r²SCAN predicts that jadeite (AlNaO6Si2) (C2/c, No. 15) has a volume of 10.1 Å³ per atom. Experiment gives it a volume of 10.02 Å³/atom (2 K, diffraction).
r2SCAN+rVV10 predicts that suolunite (Ca2Si2O5(OH)2·H2O) (Fdd2, No. 43) has a volume of 10.1 Å³ per atom. As measured, it has a volume of 10.29 Å³/atom (diffraction).
GGA-PBEsol predicts that Ta2CrB2 (P4/mbm) has a volume of 11.1 Å³ per atom.
HSE predicts that In3AlP4 (P-43m) has a volume of 24.3 Å³ per atom.